{"formula": "MnVReO7", "sg": "R3", "xc": "r²SCAN+U", "calculated direct gap E_g^dir [eV]": 1.82}
{"formula": "BiXeBr3", "sg": "I4132", "xc": "r2SCAN meta-GGA", "magnetic moment per atom [Bohr magnetons per atom]": 0.0}
{"formula": "Fe3Rh", "sg": "Fm-3m", "measured": "Fe0.75Rh0.25 (alloy): saturation moment per atom 2.39 μB (0 K)", "xc": "DFT (PBE)", "maximum local moment m_max [μ_B]": 2.91, "magnetization [T]": 2.12, "magnitude of the spin polarisation P at the Fermi energy [%]": 26, "lowest energy among non-FM spin configurations, referenced to FM [meV per magnetic atom]": 107}
{"formula": "KCu6As3", "sg": "Cm", "xc": "DFT (PBEsol)", "calculated band gap [eV]": 0.0}
{"formula": "Ba2AlRuO6", "sg": "R-3m", "xc": "r2SCAN meta-GGA", "volumetric mass density [g/cm^3]": 6.65, "formation energy ΔE_cp relative to the most competing phases [meV/atom]": 40, "cohesion energy [eV/atom]": 5.62}
{"formula": "Mg2NbN3", "sg": "Cmc21", "xc": "r2SCAN meta-GGA", "magnetic moment per atom [Bohr magnetons per atom]": 0.0}
{"formula": "rock-salt MgS", "sg": "Fm-3m", "measured": "density 2.68 g/cm³ (cubic, theoretical density), cohesive energy 739 kJ/mol (heats of formation)", "xc": "r²SCAN+rVV10", "volumetric mass density [g/cm^3]": 2.68, "formation energy ΔE_cp relative to the most competing phases [meV/atom]": -846, "cohesion energy [eV/atom]": 4.15}
{"formula": "KTlHg3Se4", "sg": "C2/m", "xc": "r²SCAN+rVV10", "V/N [A^3/atom]": 29}
{"formula": "Cs2TiS3", "sg": "Cmcm", "xc": "DFT (PBE)", "heat of formation [eV/atom]": -1.4}
{"formula": "FeBeB", "sg": "P4/nmm", "xc": "r2SCAN meta-GGA", "maximum local moment m_max [μ_B]": 1.54, "magnetization [T]": 0.00, "magnitude of the spin polarisation P at the Fermi energy [%]": 0.0, "lowest energy among non-FM spin configurations, referenced to FM [meV per magnetic atom]": -38}
{"formula": "Ag2Se", "sg": "Cmcm", "measured": "Ag2Se (P212121): volume 19.86 Å³/atom (290 K, diffraction)", "xc": "r²SCAN+D4", "V/N [A^3/atom]": 21}
{"formula": "Fe3TaO6", "sg": "P1", "xc": "r²SCAN+U", "calculated direct gap E_g^dir [eV]": 2.48}
{"formula": "TaI4Br", "sg": "P4/n", "xc": "r²SCAN+D4", "V/N [A^3/atom]": 42}
{"formula": "TlFeSbCl6", "sg": "P-1", "xc": "r²SCAN+rVV10", "V/N [A^3/atom]": 28}
{"formula": "KSn2Cl5", "sg": "P21/c", "xc": "HSEsol", "calculated band gap [eV]": 3.9}
{"formula": "MgTiS2", "sg": "R-3m", "xc": "r2SCAN meta-GGA", "maximum local moment m_max [μ_B]": 1.29, "magnetization [T]": 0.00, "lowest energy among non-FM spin configurations, referenced to FM [meV per magnetic atom]": -119}
{"formula": "Ag2Be6S7", "sg": "I-4m2", "xc": "DFT (PBE)", "heat of formation [eV/atom]": -0.8}
{"formula": "BaBePH", "sg": "P3m1", "xc": "derived from diffusion Monte Carlo on cohesion (with LDA's fixed nodes, against r²SCAN)", "decrease in cohesive energy E_coh with diffusion Monte Carlo (DMC) [eV/atom]": 0.17}
{"formula": "ZrICl", "sg": "C2/m", "xc": "evGW0 from PBE", "evGW0 direct band gap [eV]": 1.09}
{"formula": "TaRe2B", "sg": "Pnma", "xc": "DFT (PBE)", "magnetic moment per atom [Bohr magnetons per atom]": 0.0}
{"formula": "Pd2TeO6", "sg": "P312", "case": "transition: Néel", "xc": "r²SCAN linear response, Monte Carlo", "Néel temperature from linear-response theory [K]": 117}
{"formula": "CsV2OSe2", "sg": "P4/mmm", "xc": "r²SCAN+rVV10", "magnetic moment per atom [Bohr magnetons per atom]": 0.0}
{"formula": "Sc4Ge4B3", "sg": "R3m", "xc": "r2SCAN meta-GGA", "volumetric mass density [g/cm^3]": 4.97, "formation energy ΔE_cp relative to the most competing phases [meV/atom]": 258, "cohesion energy [eV/atom]": 5.08, "D(E_F) [per eV per atom]": 0.30}
{"formula": "BF3", "sg": "P63/m", "xc": "HSE06 hybrid DFT", "calculated direct gap E_g^dir [eV]": 11.07}